First-principles data

crystal, space group, system, functional, calculated E_gap [eV], experimental value
AgCNS, C2/c, -1% biaxial strain in the (100) plane, LC-ωPBE, 8.49, "AgCNS (C2/c): band gap = 3.4 eV (powder, nanostructure, diffuse reflectance)"
ordered HfGe0.5Si0.5O4, "P-4m2, No. 115", -, GW (G0W0 from PBEsol), 4.96, -